Calculated properties

## K2WBr3Cl3 in Fmm2
PBEsol results
remark: doubtful
electronic DOS in a window of about ±0.4 eV centered on the Fermi energy: 0.766 states/eV per atom

## 9R-ZnS
PBE results
volume: 20.7 Å³/atom
measured: ZnS (P63mc): volume = 19.81 Å³/atom (diffraction)

## rhombohedral La4HfZr3O14 in R-3m, rhombohedral, hydrogen substitutional on oxygen (next to 2 Zr), 1 in 28
r2SCAN results
net spin magnetisation per cell: 1 μ_B
largest atomic spin magnetic moment: 0.090 μ_B

## monoclinic Sc4AlInN6 in C2/m, monoclinic, neutral indium-on-scandium antisite (site 1 of 2), 24-atom cell
HSE06 results
calculated maximum bandgap in the neighbourhood of the Fermi energy: 2.407 eV
calculated ε(lowest unoccupied) − ε(highest occupied): 2.407 eV

## SnSiGe2 in R3m
r2SCAN results
electronic DOS in a window of about ±0.4 eV centered on the Fermi energy: 0.048 states/eV per atom

## tetragonal Ta2RuCo in P4/mmm, tetragonal
PBEsol results
remark: not the ground state
net magnetic moment μ: 0.31 μ_B/atom

## orthorhombic Ta2NbSi6 in C222, orthorhombic, (001) face, 19.7 Å film
PBEsol results
mean nearest-neighbor separation: 2.572 Å
film thickness t from the outermost nuclear positions: 17.67 Å
shortest interatomic distance: 2.526 Å

## monteponite (CdO)
PW91 results
electronic DOS in a window of about ±0.2 eV centered on the Fermi energy: 0.036 states/eV per atom

## tetragonal TiBrCl in P4/nmm, tetragonal, (100) face, 4.6 Å film
HSE06 results
net magnetic moment μ: 0.67 μ_B/atom

## alpha-PbO2-type SnO2 in Pbcn, orthorhombic
PBEsol results
remark: doubtful: it includes the strain energy of another functional's geometry
ΔHf: -1.80 eV/atom
measured: SnO2 (tetragonal, P42/mnm): formation enthalpy = -580.7 kJ/mol, or -2.006 eV/atom (298 K)

## trigonal NbWS4 in P-3m1, trigonal, indium substitutional on tungsten, 16.7% In
r2SCAN+rVV10 results
remark: doubtful
electronic DOS in a window of about ±0.4 eV centered on the Fermi energy: 0.431 states/eV per atom

## trigonal In2Ga2SSe3 in P3m1, trigonal
PBE+D3(BJ) results
a-axis length: 3.852 Å
c-axis lattice parameter: 16.36 Å
density ρ: 5.042 g/cm^3
mean nearest-neighbor separation: 2.538 Å
average distance between S and its 3 nearest neighbours: 2.529 Å

## L10 NiCu in P4/mmm
PBEsol results
remark: doubtful
electronic DOS in a window of about ±0.4 eV centered on the Fermi energy: 1.175 states/eV per atom

## orthorhombic WTe2CrO12 in Pmm2, orthorhombic
PET-MAD-S 1.6 (machine-learned potential) results
remark: doubtful: the cell and its end members may not have kept one structure
mixing enthalpy with respect to Pmm2 W3CrO12 and Pmm2 Te3CrO12: -21.31 meV/atom

## tetragonal SnGeSi14 in P-42m, tetragonal
PBE0@PBE results
calculated maximum bandgap in the neighbourhood of the Fermi energy: 1.442 eV
calculated ε(lowest unoccupied) − ε(highest occupied): 1.442 eV

## tetragonal WO3 in P4/mmm, tetragonal, neutral interstitial tungsten, under -1% of biaxial strain in the (001) plane, 32-atom cell, W-rich
r2SCAN results
remark: doubtful: it includes the strain energy of another functional's geometry
ΔEf: 2.82 eV